WSSe (P-3m1), -0.8% biaxial strain in the (0001) plane; GFN1-xTB (tight binding); V/N: 17.7 Å^3/atom
delta-NW (P6̄m2); r2SCAN+rVV10; V/N: 10.2 Å^3/atom; vs observed: volume 10.23 Å³/atom (diffraction)
CuFe₃ (I4/mmm); DFT-PBEsol; V/N: 11.2 Å^3/atom
HgPd₂Pt₈Zn (I4/mmm); vdW-DF2; V/N: 17.6 Å^3/atom
AuTiZn (P4mm); DFT-r2SCAN; V/N: 16.0 Å^3/atom
AgBa₂Cd₂CuS₅ (Cm); MACE-MPA-0+D3(BJ) (machine-learned potential); V/N: 23.3 Å^3/atom
MgSc2SnN4 (I-42m); r2SCAN+D3(BJ); V/N: 14.1 Å^3/atom
NNbO₂Sr (I4cm); DFT-PBEsol; V/N: 13.1 Å^3/atom
BBe₂F₂KO₃ (R32); DFT-PBEsol; V/N: 11.8 Å^3/atom; vs observed: volume 11.78 Å³/atom (diffraction)
Nb₃Pt₂Ta₃ (R32); DFT-PBEsol; V/N: 16.9 Å^3/atom
SrCdC2N4 (R-3m), 2 + 2 superlattice; DFT-r2SCAN; V/N: 15.2 Å^3/atom
CaPSr (P2/m); r2SCAN+D3(BJ); V/N: 37.9 Å^3/atom